Simulation summary

Crystal	Symmetry	System	observed	Method	Remark	Result
CuBi2O6	C2	-	-	HSE06 hybrid DFT	-	largest spin moment on one atom 0.731 μB
CdMnSe2	R3m	-	-	PBE0	not the ground state	largest spin moment on one atom 4.527 μB
La6IrO12	R-3	(0001) in-plane biaxial strain of +3%	-	DFT (PBEsol)	-	largest spin moment on one atom 1.536 μB; energy relative to the unstrained cell 17.70 meV/atom; mean in-plane stress, positive in tension 5.892 GPa
Mn2NiO8	P-3	120° spin-spiral state	-	DFT-LDA	doubtful: the cell may not be fully relaxed	largest spin moment on one atom 0.963 μB
CdMoF6	R-3	(0001) in-plane biaxial strain of -1.6%	-	LDA+SOC	-	largest spin moment on one atom 1.650 μB; largest orbital moment on one atom, in size 0.293 μB
Ti2Cu3	I4/mmm	+1% (001) biaxial strain, out-of-plane dimension fixed	-	HISS	doubtful: the k-mesh, or the interpolation on it, may be too coarse	largest spin moment on one atom 0.811 μB
FeF2	I4/mmm	-	FeF2 (rutile, P42/mnm): ordered moment 3.93 μB (single crystal, for Fe, high-energy nonresonant magnetic x-ray diffraction)	r2SCAN meta-GGA	-	largest spin moment on one atom 3.573 μB
YCr2AlO6	R3	R3 site ordering, fraction of unlike pairs = 12%	-	HSEsol	not the ground state	largest spin moment on one atom 2.627 μB
BaSrZrMnO6	F-43m	parallel spins	-	DFT (PBEsol)	-	largest spin moment on one atom 2.344 μB
monoclinic FeNbO4	P2/c	-1% biaxial strain in the (001) plane	-	DFT (PBEsol)	-	largest spin moment on one atom 3.961 μB; energy relative to the unstrained cell 2.281 meV/atom; mean in-plane stress, positive in tension -3.142 GPa
Fe7Pb7F34	C2/m	-	-	PBEsol0	not the ground state	largest spin moment on one atom 4.219 μB
BaTi2AlO6	Cm	+1% strain applied along the [001] axis	-	r2SCAN meta-GGA	-	largest spin moment on one atom 0.769 μB; energy relative to the unstrained cell 0.969 meV/atom; uniaxial stress, positive in tension 3.053 GPa
MnO	Cm	under 6 GPa	MnO (Fm-3m) at ambient pressure: ordered moment 5 μB (for Mn, neutron diffraction)	DFT (PBEsol)	-	largest spin moment on one atom 3.916 μB
C8H32B6CrO2	P2_1/c	-	-	DFT (PBEsol)	not the ground state; doubtful: the run may have ended in a false, metastable or unconverged electronic or spin state	largest spin moment on one atom 1.806 μB
UPd5Al2	I4/mmm	(110) in-plane biaxial strain of +0.75%	-	DFT (PBEsol)	doubtful: the result may have an error that comes from the set-up or the analysis	largest spin moment on one atom 1.918 μB
VInF3	Pm-3m	-	-	DFT-LDA	-	largest spin moment on one atom 2.042 μB
ZnMn2TiO6	R3	(0001) in-plane biaxial strain of +0.75%	-	r2SCAN meta-GGA	-	largest spin moment on one atom 4.163 μB; energy relative to the unstrained cell 1.343 meV/atom; mean in-plane stress, positive in tension 2.824 GPa
MnFe2Al	I4/mmm	-	-	TASK	-	largest spin moment on one atom 3.799 μB
NiOF3	C2/m	-2.4% uniaxial strain along [010], other dimensions held	-	LDA+U	-	largest spin moment on one atom 2.025 μB
MnCr2O8	P-3	spins up-up-down	-	HSE06 hybrid DFT	-	largest spin moment on one atom 2.855 μB; energy relative to the parallel start 3.291 meV per Mn atom
CrSeBr	C2/m	120° spin-spiral state	-	HSE06 hybrid DFT	-	largest spin moment on one atom 3.156 μB; energy relative to the parallel start 89.25 meV per Cr atom
FeAsO4	C2	at the lattice parameters of FePO4	unstrained FeAsO4 (P21/c): ordered moment 4.01 μB (for Fe, 4.2 K, time-of-flight neutron powder diffraction)	LC-ωPBE	-	largest spin moment on one atom 4.182 μB
Fe3As2O8	P-1	(001) in-plane biaxial strain of +1%	-	r2SCAN meta-GGA	-	largest spin moment on one atom 3.486 μB; energy relative to the unstrained cell 1.167 meV/atom; mean in-plane stress, positive in tension 1.563 GPa
C14H16Cu2N8S4	P-1	-	-	r2SCAN+D3(BJ)	-	largest spin moment on one atom 0.509 μB
MgMn4SeTe4	R3m	-	-	DFT (PBEsol)	-	largest spin moment on one atom 4.331 μB
FeI3	P-31m	-	-	rVV10	-	largest spin moment on one atom 0.901 μB
H4CrO2I2	Pmna	at 2.5 GPa	-	r2SCAN+rVV10	-	largest spin moment on one atom 3.731 μB; median energy of the optical transitions 6.832 eV
CsMnBr3	P6_3/mmc	(0001) in-plane biaxial strain of +2%	unstrained CsMnBr3 (P63/mmc): ordered moment 3.3 μB (for Mn, neutron diffraction)	BEEF-vdW	not the ground state	largest spin moment on one atom 4.460 μB; energy relative to the unstrained cell 2.132 meV/atom; mean in-plane stress, positive in tension 0.514 GPa
ordered MgMnS1.5Se0.5	Cm	-	-	r2SCAN meta-GGA	-	largest spin moment on one atom 4.352 μB
TlCoF6	R-3	-	-	HSE06 hybrid DFT	-	largest spin moment on one atom 3.319 μB
RbMnPO4	P2_1	-	ordered moment 4.21 μB (for Mn, 2 K, neutron powder diffraction)	r2SCAN meta-GGA	-	largest spin moment on one atom 4.530 μB
CuMoO4	Cmcm	+2.4% strain applied along the [100] axis	-	HLE16	-	largest spin moment on one atom 0.493 μB